HSE06 predicts that AlB₃N₄ (space group No. 8) has a calculated bandgap energy of 3.8 eV.
r²SCAN+rVV10 gives CoNiMn₂ (space group No. 187) (with the lattice vectors of CoNiPt₂) a calculated bandgap energy of 0.0 eV.
HSE06 predicts that Hf₄FeZn₃ (space group No. 123) (spin-restricted) has a calculated bandgap energy of 0.0 eV.
PBEsol gives SrPtF₆ (space group No. 225) (ε_biax = +1.5% in the (001) plane) a calculated bandgap energy of 2.5 eV.
PBEsol gives Cu5Au2Al (space group I4/mmm) a calculated bandgap energy of 0.0 eV.
HSE06 gives 21R-silicon carbide (+6.75% shear, axes [11̄00] and [0001]) a calculated bandgap energy of 2.4 eV. In the lab, unstrained SiC (21R, R3m) shows a band gap of 2.86 eV (4.2 K, indirect, exciton gap (exciton binding energy not added)).
DD-r²SCANH predicts that C₅H₅FBrN (space group No. 11) (at p = 6 GPa) has a calculated bandgap energy of 4.4 eV.
PBEsol predicts that Li₄MnNiGe₂S₈ (space group No. 38) has a calculated bandgap energy of 0.0 eV.
PBEsol+SOC gives TiZnIn (space group No. 194) a calculated bandgap energy of 0.0 eV.
LAK gives cadmium selenide (space group No. 136) a calculated bandgap energy of 1.5 eV. As measured, CdSe (phase not stated) has a band gap of 1.7 eV (bulk macrocrystals).
LDA predicts that BaTa4C6 (space group P4/mmm) (+2% uniaxial strain along [110]) has a calculated bandgap energy of 0.0 eV.
HSEsol gives Pt₃MoSe₆Te₂ (space group No. 25) (with the lattice vectors of W₃MoSe₆Te₂) a calculated bandgap energy of 0.0 eV.
revPBE0 gives BaAg2SiO3Se (space group Cmm2) (+2% biaxial strain in the (100) plane, other dimensions held) a calculated bandgap energy of 2.0 eV.
vdW-DF-cx gives C₃H₃IO₂ (space group No. 64) (at p = 1 GPa) a calculated bandgap energy of 2.4 eV.
AM05 gives platinum monobismuthide (space group No. 194) (with the lattice vectors of PtSb) a calculated bandgap energy of 0.0 eV. In the lab, unstrained PtBi (B8_1, P63/mmc) shows a band gap of 0 eV (a metal, no gap).
r2SCAN gives MnAu₄Mg₃ (space group No. 139) (ε_biax = +2.25% in the (001) plane) a calculated bandgap energy of 0.0 eV.
HSE06 gives Ca₂HfS₄ (space group No. 55) (with the lattice vectors of Sr₂HfS₄) a calculated bandgap energy of 2.6 eV.
GW (G0W0@r²SCAN) predicts that ScSeCl₇ (space group No. 1) (with the lattice vectors of AlSeCl₇) has a calculated bandgap energy of 5.3 eV.
GW (G0W0@r²SCAN) predicts that La3In3Se2S4 (space group P1) has a calculated bandgap energy of 1.8 eV.
PBE0 gives Cu₂HgSnTe₄ (space group No. 121) (ε_biax = -1.5% in the (100) plane) a calculated bandgap energy of 0.9 eV.
SCAN predicts that Cu₂AuAl (space group No. 123) (with the lattice vectors of Pd₂AuAl) has a calculated bandgap energy of 0.0 eV.
LAK gives C15 HfNi₂ a calculated bandgap energy of 0.0 eV.
HSE06 predicts that Pb4MnSe2Te3 (space group I4mm) (+2.4% biaxial strain in the (001) plane, other dimensions held) (remark: not the ground state) has a calculated bandgap energy of 0.9 eV.
LDA gives Rb₂NbBr₂I₄ (space group No. 12) a calculated bandgap energy of 0.0 eV.
TASK predicts that Pb₄Nb₂O₉ (space group No. 176) has a calculated bandgap energy of 3.7 eV.
PBEsol gives PtTe2 (space group P-3m1) a calculated bandgap energy of 0.0 eV. In experiments on PtTe2 (layered 1T, P-3m1), the band gap is 0.5 eV (monolayer, scanning tunneling spectroscopy).
HSE06 gives BaSr₄Y₄ (space group No. 139) (with the lattice vectors of BaSr₄Ca₄) a calculated bandgap energy of 0.0 eV.
PBEsol predicts that Sr₃AsClBr₂ (space group No. 123) has a calculated bandgap energy of 1.4 eV.
r²SCANh gives YLuCl₂Br₄ (space group No. 5) (ε_biax = -0.75% in the (001) plane) a calculated bandgap energy of 5.3 eV.
HSE06 predicts that KHf₃O₂ (space group No. 71) has a calculated bandgap energy of 0.0 eV.
r2SCAN gives WPdSi (space group No. 62) (remark: doubtful: it relaxed to a cell whose proportions differ from the given one's by over 8%) a calculated bandgap energy of 0.0 eV.
HSE06 predicts that lithium tantalate (space group No. 62) (at p = 3 GPa) has a calculated bandgap energy of 4.3 eV. When LiTaO3 (R3c) at ambient pressure is measured, the band gap is 4.53 eV (powder, diffuse reflectance).